compound	symmetry	system	theory	remark	volume [Å³ per atom]	measured
ZrO2	P42/nmc	-	RPBE	-	11.9	volume = 11.16 Å³/atom (diffraction)
hcp Nb	P6_3/mmc	-	DFT (PBEsol)	-	18.0	Nb (Im-3m): volume = 17.98 Å³/atom (diffraction)
FeSeO4	Cmcm	-	DFT (PBEsol)	not the ground state	10.8	-
Sr2LaNbO6	P4/mmm	-	DFT (PBEsol)	-	15.8	-
PdNiSn2	Pmn2_1	-	DFT (PBEsol)	-	17.7	-
LiCaTiH6	F-43m	-	PET-OMat-S (machine-learned potential)	-	11.6	-
NbMoSi	P-62m	-	PET-OMat-S (machine-learned potential)	-	15.6	-
TaNb3Si3Ge	Pm	-1.2% uniaxial strain along [001]	PET-MAD-S 1.6 (machine-learned potential)	doubtful: it relaxed to a cell whose proportions differ from the given one's by over 8%	16.4	-